Computed values

- NaSnP (P63mc): optB86b-vdW atomic volume 26.1 Å³ per atom
- FeCl2 (#12): r2SCAN+rVV10 atomic volume 21.1 Å³ per atom [experiment: FeCl2 (R-3m): volume = 21.91 Å³/atom (diffraction)]
- K2WTcO6 (#225): r2SCAN+rVV10 atomic volume 12.0 Å³ per atom
- TaMnPt2Sn2 (#115): r²SCAN atomic volume 20.2 Å³ per atom
- MgBe4O5 (#82): r²SCAN atomic volume 7.7 Å³ per atom
- Sc3Co (#63): PBE atomic volume 20.3 Å³ per atom
- MgGa4 (#87): PBE atomic volume 19.0 Å³ per atom
- Hg2MnI6 (C2/m): r2SCAN+U+rVV10 atomic volume 36.9 Å³ per atom